trigonal ordered HgSe0.5Te0.5 in P3m1, #156
functional: PET-MAD-S 1.6 (machine-learned potential)
remark: without LO-TO splitting
highest zone-center phonon: 162 cm-1

hexagonal ordered In0.5Ga0.5S0.5Se0.5 in P-6m2, #187, -1% biaxial strain in the (0001) plane
functional: PBE+D3(BJ)
energy relative to the unstrained cell: 1.690 meV/atom
mean in-plane stress, positive in tension: -1.019 GPa

MoNb2N3 in P-3m1
functional: DFT-PBEsol
formation energy: -0.88 eV/atom

monoclinic Ga6AlP2As5 in Cm, #8
functional: GFN1-xTB (tight binding)
elastic Debye temperature: 299.9 K

trigonal ordered Na0.5Li1.5MnF6 in P-3, #147
functional: PBE+U
magnetic moment: 0.33 μB/atom

rhombohedral ZrGeN2 in R-3m, #166
functional: DFT-PBE
formation energy: -0.55 eV/atom

rock-salt LaSe in Fm-3m, #225, at 6 GPa
functional: PET-OMat-S (machine-learned potential)
volume: 26.3 Å³/atom
experiment: LaSe (Fm-3m) at ambient pressure: volume = 27.65 Å³/atom (diffraction)

Li2BiNbO6 in R-3
functional: PBE+U
volume: 11.9 Å³/atom

orthorhombic HfMoGe2 in Immm, #71
functional: WC
density of states within about 0.4 eV of the Fermi level: 0.517 states/eV per atom

beta-Mg3As2
functional: DFT-PBEsol
remark: doubtful
electron effective mass: 0.32 m_e

monoclinic TaNb2C3 in C2/m, #12, C2/m order
functional: DFT-r2SCAN
density of states within about 0.4 eV of the Fermi level: 0.342 states/eV per atom

trigonal Cu2CdSiO4 in P-3m1, #164, on the lattice of Cu2ZnSiO4
functional: DFT-PBEsol
magnetic moment: 0.00 μB/atom